DFT results

formula & symmetry & case & theory & result & measured \\
\hline
LiRuGa2 & Fm-3m & element: Ru & PBEsol, harmonic & PBEsol rms displacement of Ru along one axis at 298 K 0.100 Å & - \\
vacancy-ordered double perovskite rubidium hexabromoplatinate(IV) & - & - & r2SCAN+rVV10 & D_calc 5.07 g/cm3; formation energy ΔE_cp relative to the most competing phases -129 meV/atom; cohesive energy per atom 3.04 eV per atom & - \\
Th3P4 & I-43d & - & perturbation theory (r2SCAN) & high-frequency dielectric constant used as input to AMSET 18.8 & - \\
La6Pb2HO & #225 & - & GGA-PBEsol & D_calc 8.22 g/cm3; DOS at the Fermi level 1.30 per eV per atom & - \\
Sr2Th2Cu4Si (strontium thorium copper silicide) & #164 & - & r2SCAN meta-GGA & net magnetization 0.0 Bohr magnetons per atom & - \\
rutile titania & - & - & r2SCAN meta-GGA & cell volume per atom 10 Å³ per atom & volume 10.39 Å³/atom (diffraction) \\
ScTiRhPd intermetallic & #216 & - & GGA-PBEsol & cell volume per atom 16 Å³ per atom & - \\
Rb2CoH5 (rubidium cobalt hydride) & #63 & - & r2SCAN meta-GGA & cell volume per atom 16 Å³ per atom & - \\
NaPbF3 (sodium lead fluoride) & #173 & - & r2SCAN meta-GGA & cell volume per atom 16 Å³ per atom & - \\
Th2PtGe2 (thorium platinum germanide) & #115 & - & r2SCAN meta-GGA & cell volume per atom 26 Å³ per atom & - \\
La2MnPdO6 & R-3 & - & HSE06 hybrid DFT & computed VBM–CBM gap 1.7 eV & - \\
CuZn2GaTe4 (copper zinc gallium telluride) & #121 & - & r2SCAN meta-GGA & computed VBM–CBM gap 1.1 eV & - \\
NiPdZn2 & I4/mmm & - & GGA-PBEsol & cell volume per atom 13 Å³ per atom & - \\
rutile-type PdF2 & P42/mnm & - & r2SCAN+rVV10 & maximum atomic magnetic moment μ_max 1.33 μ_B; μ_0M 0.00 T; energy gain of the FM state over the most stable alternative spin configuration -123.9 meV per magnetic atom & - \\
bismuth iridate & #227 & - & r2SCAN meta-GGA & computed VBM–CBM gap 0.0 eV & band gap 0 eV (a metal, no gap) \\
Zr2TiBr6 (zirconium titanium bromide) & #8 & - & rev-vdW-DF2 & net magnetization 0.0 Bohr magnetons per atom & - \\